Computed values

When SbAsSe3 [P21/c] is calculated with DFT-HSE06, the calculated energy gap is 1.70 eV.
We ran DFT-r2SCAN on GaNbZr [P63/mmc] and found that its calculated energy gap is 0.00 eV.
When TaRu3 [Pm-3m] is calculated with DFT-r2SCAN, the calculated energy gap is 0.00 eV.
When Ca2BiO6As [Cmc21] is calculated with DFT-r2SCAN, the calculated energy gap is 3.80 eV.
When CoAsS (cobalt sulfarsenide) [Pmn21] is calculated with DFT-HSE06, the calculated energy gap is 0.82 eV. Experiment gives CoAsS (cobaltite, Pca21) a band gap of 0.5 eV.
We ran DFT-HSE06 on Zn2PI [I-42d] and found that its calculated energy gap is 2.85 eV.
We ran r2SCAN+rVV10 on MgTe (magnesium telluride) [F-43m] and found that its calculated energy gap is 3.10 eV. When MgTe (F-43m) is measured, the band gap is 3.5 eV (quoted in the Experimental column of Table 1).
When chalcopyrite copper aluminum disulfide is calculated with DFT-HSE06, the calculated energy gap is 3.17 eV. Measurements on CuAlS2 (I-42d) find a band gap of 3.5 eV (optical absorption and thermoreflectance).
We ran DFT-HSE06 on TeSeO4 [Ima2] and found that its calculated energy gap is 4.19 eV.
We ran HSE06 with spin-orbit coupling on KInSe2 [I4/mcm] and found that its calculated energy gap is 2.58 eV. Measurements on KInSe2 (C2/c) find an optical gap of 2.71 eV (at an unstated temperature, from a Tauc plot of absorption, on a film).
When HgZn3Se4 [I-42m] is calculated with DFT-HSE06, the calculated energy gap is 1.58 eV.
When NbP (niobium phosphide) [I41md] is calculated with DFT-r2SCAN, the calculated energy gap is 0.00 eV. As measured, NbP (I41md) has a band gap of 0 eV (a metal, no gap).
We ran DFT-HSE06 on AlAgSeS [Pmm2] and found that its calculated energy gap is 1.90 eV.
When BaSr2(PO4)2 [R-3m] is calculated with DFT-HSE06, the calculated energy gap is 7.37 eV.
We ran DFT-HSE06 on LiBH4 [Ama2] and found that its calculated energy gap is 6.75 eV.
We ran DFT-HSE06 on V4Bi6CaO20 [P-1] and found that its calculated energy gap is 4.16 eV.